Computed values

Crystal	Symmetry	System	Method	Result	experiment
Zn5Se4Te	I-4m2	+1% biaxial strain in the (100) plane	r2SCAN meta-GGA	calculated minimum direct band gap 1.439 eV	-
In2AlGaP2Sb2	Cm	-2.4% biaxial strain in the (010) plane	HSE06 hybrid DFT	calculated minimum direct band gap 1.346 eV; strain energy per atom 12.87 meV atom⁻¹; mean in-plane normal stress in the tension-positive convention -3.216 GPa	-
zinc-blende AlAs	F-43m	+3.6% shear strain between [001] and [110]	HSE06 hybrid DFT	calculated minimum direct band gap 2.688 eV	unstrained AlAs (F-43m): smallest direct gap 3.13 eV (Gamma-Gamma)
CaWO4	I41/a	+2.25% shear strain between [001] and [110]	r2SCAN+SOC	calculated minimum direct band gap 4.559 eV	-
SrSiO3	R-3, #148	-	HSE06 hybrid DFT	calculated minimum direct band gap 7.275 eV	-
NiAs-type MgTe	P63/mmc	-	HISS+SOC	calculated minimum direct band gap 2.948 eV	MgTe (F-43m): band gap 3.5 eV (quoted in the Experimental column of Table 1)
Pb3Sn2Se2Te3	R3m	-	HISS	calculated minimum direct band gap 0.585 eV	-
Cs2LiOCl	P4/mmm	-	HSE12s	calculated minimum direct band gap 3.580 eV	-
Sr2YBiO6	C2/m, #12	-	HSE06 hybrid DFT	calculated minimum direct band gap 3.761 eV	-
YTeI	P4/nmm	-	r2SCAN meta-GGA	calculated minimum direct band gap 1.474 eV	-
MgC2	P42/mnm, #136	-	HSE06 hybrid DFT	calculated minimum direct band gap 3.903 eV	-
Sc2InBN4	Pm, #6	-	PBE0	calculated minimum direct band gap 2.865 eV	-